Simulation summary

Crystal & Symmetry & Case & measured & Method & Remark & Theoretical E$_{gap}$ [eV] \\
\hline
CsPbVSe4 & P212121 & - & - & DFT-HSE06 & - & 1.70 \\
TcScCuS$_{4}$ & No. 44 & - & - & DFT-r2SCAN & - & 0.11 \\
Y11Sb5O28 & Pm & - & - & DFT-r2SCAN & - & 2.87 \\
NaBiO2 & Cc & - & - & r²SCAN+rVV10 & - & 1.68 \\
GaCdAsO & No. 1 & spin-paired calculation & - & r²SCAN+rVV10 & - & 0.00 \\
GaMoSbSe5 & R3m & - & - & r²SCAN+rVV10 & - & 0.00 \\
BeB$_{2}$O$_{4}$ & No. 7 & - & - & DFT-r2SCAN & - & 9.12 \\
chalcopyrite BeSiP$_{2}$ & - & - & - & DFT-HSE06 & - & 1.87 \\
MgDy$_{2}$S$_{4}$ & No. 36 & - & MgDy2S4 (monoclinic): band gap = 2.38 eV (single crystal) & DFT-HSE06 & 4f levels left out & 2.16 \\
Zr$_{4}$Sb$_{2}$O$_{11}$ & No. 9 & spin-paired calculation & - & DFT-r2SCAN & - & 2.56 \\
TiAl$_{3}$K$_{2}$Cs$_{3}$F$_{18}$ & No. 8 & - & - & DFT-HSE06 & - & 6.88 \\
silver(II) fluoride & No. 92 & - & AgF2 (alpha-AgF2, Pbca): band gap = 2.2 eV (ceramic, spectroscopic ellipsometry) & DFT-HSE06 & - & 2.58 \\